compound & symmetry & method & cell volume per atom [Å³/atom] & measured \\
\hline
Ba$_{2}$LaCo$_{2}$TaO$_{8}$ & #10 & r²SCAN+U & 14 & - \\
Cs$_{3}$BiSb$_{2}$O$_{6}$ & #164 & DFT (r2SCAN) & 23 & - \\
TiAuAl & P63/mmc & DFT (r2SCAN) & 16 & - \\
Hf$_{2}$Mn$_{17}$ & #1 & DFT (r2SCAN) & 15 & - \\
Y$_{5}$AuAl$_{4}$ & #123 & DFT (r2SCAN) & 23 & - \\
Li11TiP5 & Cm & DFT (r2SCAN) & 15 & - \\
La$_{4}$SbS$_{3}$ & #47 & r²SCAN+rVV10 & 28 & - \\
Sc$_{3}$Zr$_{2}$Si$_{3}$ & #193 & DFT (r2SCAN) & 20 & - \\
ScNiSi3 & Cmmm & DFT (r2SCAN) & 15 & - \\
Sc$_{4}$RhPd$_{2}$ & #166 & DFT (r2SCAN) & 19 & - \\
SrCu5Ga7 & Imm2 & DFT (r2SCAN) & 15 & - \\
FeTaO4 & Pnc2 & r²SCAN+U & 11 & - \\
PaLiNaTe₃ & No. 63 & r²SCAN+rVV10 & 31 & - \\
CaCN2 & Pnma & DFT (r2SCAN) & 14 & CaCN2 (R-3m): volume 14.54 Å³/atom (diffraction) \\
HoRuB$_{2}$ & #62 & DFT (r2SCAN) & 12 & - \\
Mg$_{2}$AuAlSe$_{4}$ & #121 & r²SCAN+rVV10 & 25 & - \\
Ba$_{3}$SrFe$_{2}$O$_{9}$ & #164 & r²SCAN+U & 14 & - \\
CuPtTeO6 & C2/c & DFT (r2SCAN) & 11 & - \\
Pb$_{2}$IF$_{3}$ & #63 & DFT (r2SCAN) & 25 & - \\
Tl2MgPu3O12 & C2/m & DFT (r2SCAN) & 17 & - \\
AuClF$_{2}$ & #52 & r²SCAN+rVV10 & 18 & - \\
Tl$_{2}$CeNdS$_{4}$ & #10 & r²SCAN+rVV10 & 28 & - \\
TiPd14Sn & P4/mmm & DFT (r2SCAN) & 15 & - \\
AlCoF₆ & No. 2 & r²SCAN+U & 11 & - \\